Formula	Space group	Case	Functional	Remark	Result	lab value
Cu3AgPb2Te6	P1	-	HSE06	-	computed electronic band gap 0.00 eV	-
Hf$_{4}$CoP	P4/mcc, no. 124	-	r²SCAN	-	density of electronic states g(E) within roughly 0.4 eV on either side of the Fermi level 0.843 states/eV per atom	-
alpha-Bi$_{2}$SeO$_{5}$	-	-	r²SCAN+D3(BJ)	-	volume per atom 15.8 Å3/atom	volume = 15.91 Å³/atom (293 K, diffraction)
CaEuFe4Si4	Cmmm	-2% biaxial strain in the (010) plane	PBEsol	-	net spin moment 0.98 Bohr magnetons per atom	-
Ti	R-3m, no. 166	-0.8% axial strain in the [1-100] direction	PBEsol	-	density of electronic states g(E) within roughly 0.2 eV on either side of the Fermi level 1.233 states/eV per atom; Fermi velocity averaged over the Fermi surface 2.747 10⁵ m/s; total energy per atom referenced to zero strain 0.463 meV atom⁻¹; uniaxial stress (tension positive) -0.933 GPa	-
CsKTeF$_{6}$	P312, no. 149	+2.4% shear, axes [0001] and [11-20]	PBEsol	-	median optical excitation energy 8.437 eV; total energy per atom referenced to zero strain 0.318 meV atom⁻¹; shear component of the stress tensor 0.178 GPa	-
SrH2F4	Fddd	on the lattice of CaH2F4	LDA	-	computed minimum vertical band gap 7.745 eV	-
Y$_{3}$AlO$_{6}$	R3, no. 146	at p = 9 GPa	MACE-MPA-0 (machine-learned potential)	-	volume per atom 12.3 Å3/atom	-
AsInS$_{2}$	R3m, no. 160	-	HSE06	-	computed electronic band gap 1.15 eV	-
Ga$_{4}$SnSb$_{2}$Se	I-42m, no. 121	-	SCAN	doubtful: it includes the strain energy of another functional's geometry	E$_{f}$ -0.18 eV per atom	-
monoclinic CBr4	C2/c	at 8 GPa	r²SCAN+rVV10	-	volume per atom 21.6 Å3/atom	CBr4 (C2/c) at ambient pressure: volume = 31.88 Å³/atom (diffraction)
MgAg$_{2}$GeSe$_{4}$	P1, no. 1	-	r²SCAN+rVV10	-	photon energy at which the absorption coefficient reaches 10 μm⁻¹ 1.677 eV; optical reflectance for 589 nm light 23.89 %; n(589 nm) 2.704; imaginary part of the refractive index at 589 nm 0.702; n(193 nm) 2.272; imaginary part of the refractive index at 193 nm 1.825	-
Cd4ZnS5	I-4m2	-	PET-MAD-S 1.6 (machine-learned potential)	-	Hill shear modulus 18.28 GPa; E$_{VRH}$ 49.99 GPa; elastic stiffness constant C$_{11}$ 92.05 GPa; elastic stiffness constant C$_{12}$ 37.46 GPa; elastic stiffness constant C$_{13}$ 56.36 GPa; elastic stiffness constant C$_{33}$ 81.19 GPa	-
Co$_{5}$Pd$_{4}$Ni	P3m1, no. 156	-1% axial strain in the [1-100] direction	PBEsol	-	highest spin moment of any atom 1.908 μB; uniaxial stress (tension positive) -2.669 GPa	-
Pt$_{5}$CuAl$_{4}$	P4/mmm, no. 123	-	HSE06	-	computed electronic band gap 0.00 eV	-
La$_{2}$NiCuGe$_{2}$	P-6m2, no. 187	+2% biaxial strain in (0001), no Poisson relaxation	PBEsol	-	average nearest-neighbor distance ⟨d$_{NN}$⟩ 2.693 Å; min. Ge–1NN distance 2.450 Å; maximum distance from Ge to its first-shell neighbors 2.450 Å	-